1. BiGaO3 (Pnma): DFT-r2SCAN r²SCAN bandgap excluding SOC 3.38 eV
2. Ba2YTaS6 (Fm-3m): DFT-r2SCAN r²SCAN bandgap excluding SOC 0.83 eV
3. SrBiCuS3 (P2_1/m): DFT-r2SCAN r²SCAN bandgap excluding SOC 1.19 eV
4. AgZnPO4 (I-4): DFT-r2SCAN r²SCAN bandgap excluding SOC 2.40 eV
5. Hf2ZrN4 (Cmcm): DFT-r2SCAN r²SCAN bandgap excluding SOC 0.25 eV
6. Rb3La2BiSe6 (C2/m): DFT-r2SCAN r²SCAN bandgap excluding SOC 2.93 eV
7. Ag2P2O5F2 (C2/c): DFT-r2SCAN r²SCAN bandgap excluding SOC 2.53 eV
8. RbK2SeF (P4/mmm): DFT-r2SCAN r²SCAN bandgap excluding SOC 2.79 eV
9. C20H34N4O8Pd (P-1): DFT-r2SCAN r²SCAN bandgap excluding SOC 2.50 eV
10. ZrSnSe4 (Imm2): DFT-r2SCAN r²SCAN bandgap excluding SOC 0.51 eV
11. C6H14N8O2 (C2/c): DFT-r2SCAN r²SCAN bandgap excluding SOC 5.41 eV
12. C9H12INO3 (P21): DFT-r2SCAN r²SCAN bandgap excluding SOC 3.95 eV
13. C8H14O4 (P2_1/c): DFT-r2SCAN r²SCAN bandgap excluding SOC 3.61 eV
14. KRhPbH6 (F-43m): DFT-r2SCAN r²SCAN bandgap excluding SOC 2.24 eV
15. Tc3Se4Cl (P-1): DFT-r2SCAN r²SCAN bandgap excluding SOC 0.74 eV
16. Ga2Se2S (Cc): DFT-r2SCAN r²SCAN bandgap excluding SOC 2.04 eV
17. Cs2TiOF4 (Cmcm): DFT-r2SCAN r²SCAN bandgap excluding SOC 5.03 eV
18. CdCrO4 (Cmcm): DFT-r2SCAN r²SCAN bandgap excluding SOC 2.45 eV
19. LiSnSbS4 (Imma): DFT-r2SCAN r²SCAN bandgap excluding SOC 0.13 eV
20. C12H8S4 (P-1): DFT-r2SCAN r²SCAN bandgap excluding SOC 2.34 eV
21. CdH2SeBr2 (Cmc2_1): DFT-r2SCAN r²SCAN bandgap excluding SOC 3.35 eV
22. C23H40N2O5 (P1): DFT-r2SCAN r²SCAN bandgap excluding SOC 3.84 eV
23. LiInSnCl6 (P-31c): DFT-r2SCAN r²SCAN bandgap excluding SOC 2.71 eV
24. PaNBr (R-3m): DFT-r2SCAN r²SCAN bandgap excluding SOC 0.46 eV
25. Fe2Si3 (Pbcn): DFT-r2SCAN r²SCAN bandgap excluding SOC 0.63 eV
26. C13H16N2S (P-1): DFT-r2SCAN r²SCAN bandgap excluding SOC 3.46 eV
27. TlHg3F7 (C2/m): DFT-r2SCAN r²SCAN bandgap excluding SOC 2.29 eV
28. Tl2Sr(TeO3)2 (C2/m): DFT-r2SCAN r²SCAN bandgap excluding SOC 1.91 eV
29. CdSiO3 (C2/c): DFT-r2SCAN r²SCAN bandgap excluding SOC 3.34 eV; vs lab value: CdSiO3 (P21/c): band gap 5.1 eV (powder, 10 K, synchrotron UV-VUV luminescence excitation edge)
30. K2Ag2PbF6 (C2/m): DFT-r2SCAN r²SCAN bandgap excluding SOC 3.13 eV
31. Mg5TeSe4 (I-4m2): DFT-r2SCAN r²SCAN bandgap excluding SOC 2.56 eV
32. LaTeCl (P4/nmm): DFT-r2SCAN r²SCAN bandgap excluding SOC 0.93 eV